First-principles data

crystal; symmetry; case; functional; remark; result; measured
CaMg2Ga4; I4/mmm, No. 139; -; r²SCAN; -; DOS within ~0.2 eV of EF 0.428 states/eV per atom; -
BeZn2SSe2; Imm2, No. 44; -; r²SCAN; -; "average κL at 300 K 15.44 W/m·K; average κL at 300 K (isotopically pure) 16.18 W/m·K"; -
ScCu2AlO4; P-3m1, No. 164; -; LDA; -; E_form -2.42 eV per atom; -
GaAl3N3As; Pm, No. 6; under uniaxial strain of +0.8% in the [100] direction; r²SCAN+D4; -; mean atomic volume 13.1 Å³/atom; -
Ba2SrCa; P4mm, No. 99; -; r²SCAN; -; "cell parameter a 4.971 angstrom; c-axis lattice parameter 9.248 angstrom; ρ 2.924 g cm⁻³; nearest-neighbor distance averaged over all atoms 4.146 angstrom"; -
Cd7Se6Te; R3m; -; rev-vdW-DF2; -; calculated bandgap 0.00 eV; -
elpasolite Cs2NaScBr6; -; -; TM; -; mean atomic volume 33.0 Å³/atom; -
Ga2B2N2SbAs; Cm; -; r²SCAN; -; min. optical phonon freq. at Γ (imag. as negative) 88.20 1/cm; -
Rb2PdF5; P4/mmm; -1.2% biaxial strain in the (100) plane; r²SCAN; without LO-TO splitting; highest optical phonon frequency at Γ 559 1/cm; -
Ti2Mn2AlGa3; I4mm, No. 107; -; GGA-PBEsol; -; magnetic moment per atom 0.60 μB per atom; -
rocksalt germanium monoselenide; -; -; OFR2; -; mean atomic volume 21.5 Å³/atom; GeSe (Pnma): volume 22.91 Å³/atom (diffraction)
half-Heusler LiAlSn; -; -; PET-OMAD-S (machine-learned potential); -; mean atomic volume 21.6 Å³/atom; -
Mg3ZnO4; R-3m, No. 166; -; HSE06+BSE; -; "binding energy Eb of the lowest-energy direct exciton 0.694 eV; refractive index at 589 nm including excitonic effects 1.832"; -
Ga4Al3PAs6; R3m; -3% uniaxial strain along [0001]; GGA-PBEsol; -; "strain energy 8.401 meV atom⁻¹; stress along the uniaxial loading direction (positive for tension) -3.986 GPa"; -
LaLiSTe; R-3m, No. 166; ε_biax = +1.5% in the (10-10) plane, all other strains zero; HSE; -; "calculated smallest direct gap 3.300 eV; strain energy 3.687 meV atom⁻¹; mean biaxial stress (tension positive) 1.379 GPa"; -
SrPd2SiAs; I4mm, No. 107; -; r²SCAN+SOC; -; mean atomic volume 19.0 Å³/atom; -
TiMoGeC3; P3m1; -0.8% biaxial strain in the (0001) plane; r²SCAN; -; ε⊥ (normal to the (0001) plane) 0.754 %; -
LaZr2CoIr; Cmcm, No. 63; -; GGA-PBEsol; -; E_form -0.46 eV per atom; -
FePd3; I4/mmm, No. 139; -; HISS; -; calculated bandgap 0.00 eV; FePd3 (Pm-3m): band gap 0 eV (a metal, no gap)
Hg3ZnS2Te2; Pmm2, No. 25; (001) plane strained biaxially by +1.2%; r²SCAN+D3(BJ); -; "strain energy 1.131 meV atom⁻¹; mean biaxial stress (tension positive) 0.531 GPa"; -
MgZn2Se3; P-3m1, No. 164; -; r²SCAN; -; E_form -0.82 eV per atom; -
Y3Sc2InN6; P4/mmm, No. 123; -; HLE17; -; electron effective mass 0.33 m_e; -
beryllium selenide; P4/nmm, No. 129; -; r²SCAN+rVV10; -; calculated bandgap 3.14 eV; BeSe (F-43m): band gap 4.2 eV
CeTeH; P6_3/mmc, No. 194; -; MACE-MPA-0 (machine-learned potential); -; min. optical phonon freq. at Γ (imag. as negative) 87.15 1/cm; -
GaAl4Sb3As2; R3m, No. 160; -; MVS; -; electron effective mass 0.17 m_e; -
IrIn; Pm-3m, No. 221; -; r²SCAN; -; mean atomic volume 16.8 Å³/atom; -
Zr2AgAuZn2; P-6m2; at 5 GPa; HISS; without LO-TO splitting; highest optical phonon frequency at Γ 255 1/cm; -
CS14; R-3m, No. 166; at 6 gigapascals; HSE06+D3; -; volumetric strain -27.98 %; -
sodium yttrium oxide; P6_3/mmc, No. 194; under uniaxial strain of -2% in the [11-20] direction; r²SCAN; -; ⟨ε⊥⟩ 0.416 %; -
YScIn2N4; C2/m; -; GGA-PBEsol; -; electron effective mass 0.21 m_e; -
HfSnGe2O8; Cm, No. 8; -; SevenNet-0+D3(BJ) (machine-learned potential); -; bulk modulus 165 GPa; -
2H-molybdenum ditelluride; -; under uniaxial strain of -0.5% in the [0001] direction; HSE; -; calculated smallest direct gap 1.406 eV; unstrained MoTe2 (P63/mmc): smallest direct gap 1.03 eV (room-temperature photoluminescence)